Simulation summary

Ca₂O₅Tl₂ (space group Cmc2₁, orthorhombic) by HSE06 -> calculated least direct gap 2.46 eV, calculated band gap with spin-orbit coupling 2.17 eV, density 7.45 g/cm³, energy above competing phases -2 meV/atom
AlRhO3 (space group P63/mmc) by r2SCAN -> calculated band gap 2.22 eV
spinel Li₂MgMn₃O₈ by r2SCAN -> energy of formation -2.31 eV/atom
Mn₃Nb₈O₁₆ (space group Cm, monoclinic), neutral O monovacancy by r2SCAN -> change of the net moment by a vacancy 0.75 μB
ceria (CeO₂) (space group Fm3̄m, cubic) by r2SCAN -> calculated band gap 2.20 eV; vs experiment: band gap = 3.2 eV (fluorite, single crystal, UV-visible absorption)
HgCd3Ge2Si2P8 (space group P-4) by r2SCAN -> net moment 0.00 μB/atom
Ac2Pd2Pb (space group P4/mbm) by r2SCAN -> bulk modulus 67 GPa
AuAl31As31I (space group R3m) by r2SCANh -> calculated band gap 1.44 eV
HgO₃Ti (space group P2₁/c, monoclinic) by HSE06 -> calculated band gap 3.55 eV
CuSbAs2 (space group I-42d), (112) surface by r2SCAN (remark: on the As side of (112), next to As) -> barrier to splitting gaseous H2 in r2SCAN 0.75 eV, energy of H2's fragments side by side in r2SCAN -0.92 eV, transition-state energy for splitting H2 in r2SCAN 0.75 eV
Nb3WC4 (space group Pm-3m) by r2SCAN+rVV10 -> energy of formation -0.43 eV/atom
K2Sc12Ge3P2S10 (space group C2/m) by r2SCAN -> volume 21.5 Å³/atom
LaV15F48 (space group P-1) by r2SCAN+U -> shear modulus 32 GPa, Young's modulus 69 GPa
Hg4Te3S (space group P-4m2) by r2SCAN+rVV10 -> energy of formation -0.15 eV/atom
BeCa₇Mn₈O₄₈Te₈ (space group P3, trigonal) by HSE06 (remark: the magnetic order is undecided) -> largest atomic moment 2.60 μB, magnetisation 0.00 T, lead of parallel spins over the best other order -2 meV per magnetic atom
Ag₃Ge₂NaO₆ (space group P1, triclinic) by r2SCAN (remark: no self-trapped carrier was found) -> electron self-trapping energy 0.00 eV
Ga4Si3P3N13 (space group P-43n) by PBEsol -> net moment 0.00 μB/atom
Tm3Ni6Zn2 (space group Im-3m) by a learned potential, on a structure that the potential relaxed and DFT didn't -> volume by a learned potential, on a structure that it relaxed and DFT didn't 15.37 Å³ per atom, formation energy by a learned potential, on a structure that it relaxed and DFT didn't -0.463 eV per atom, energy above rivals by a learned potential, on a structure that it relaxed and DFT didn't -7 meV per atom
CaK₂O₄Sn (space group C2/m, monoclinic) by HSE06 -> calculated band gap 3.99 eV
GaLaPt₄ (space group Cmmm, orthorhombic), (010) surface by RPBE -> adsorption energy of H by RPBE -0.16 eV, adsorption energy of CH3 by RPBE 0.46 eV, adsorption energy of H less that of CH3 by RPBE -0.62 eV
GaLaN₈Si₅ (space group Cm, monoclinic) by HSE06 -> energy of formation -1.14 eV/atom
orthorhombic CaZrO3 (space group Pnma) by r2SCAN -> shear modulus 94 GPa, Young's modulus 236 GPa; vs experiment: Young's modulus = 180 GPa (ceramic)
Cs₂Pd₃Te₄ (space group Fmmm, orthorhombic) by r2SCAN+rVV10 -> shear modulus 8 GPa, Young's modulus 22 GPa
As₂Cu₂₅Se₁₀ (space group P1, triclinic) by PBEsol -> density 7.22 g/cm³, energy above competing phases 45 meV/atom, states at Fermi level 0.21 per eV per atom
LiCaYMg3N4 (space group Pc) by r2SCAN -> net moment 0.00 μB/atom
Rb3GdSc2O6 (space group I-42d) by HSE06 -> calculated band gap 4.66 eV
Cu₁₁EuO₁₆P₃Si (space group Cm, monoclinic) by r2SCANh -> energy of formation -1.50 eV/atom
Cl₄Cs₂Ge (space group P2₁2₁2, orthorhombic) by r2SCAN+rVV10 -> net moment 0.00 μB/atom
Li2NiGa (space group F-43m), (110) surface, no spin by PBEsol -> surface energy 1.11 J/m2
Ba₂BeN₂O₂Si (space group Pmna, orthorhombic), (010) surface by band alignment in G0W0 (on r2SCAN's bands) -> ionisation energy by G0W0 at the most stable face 4.63 eV, electron affinity by G0W0 -0.41 eV
LuZr12C8O8 (space group R-3m) by r2SCAN -> energy of formation -2.09 eV/atom
FeIr₂Mg₂ (space group I4/mmm, tetragonal) by r2SCAN -> volume 15.4 Å³/atom